DFT results

Crystal  Space group  Method  Remark  Result  measured
hexagonal Ti₂SrBaS₆  P6̄m2  GGA-PBEsol  doubtful  density of states within about 0.2 eV of the Fermi level 0.211 states/eV per atom  -
zincblende gallium monophosphide  -  TPSS  -  shear modulus (Hill average) 52.71 GPa; Young's modulus (Hill average) 129.4 GPa; elastic constant C11 127.8 GPa; elastic constant C12 55.05 GPa; elastic constant C44 67.57 GPa  shear modulus = 55.3 GPa (isotropic average of measured elastic constants), Young's modulus = 140 GPa, C11 = 141.2 GPa (single crystal, 300 K), C12 = 62.53 GPa (single crystal, 300 K), C44 = 70.5 GPa (single crystal, 298 K)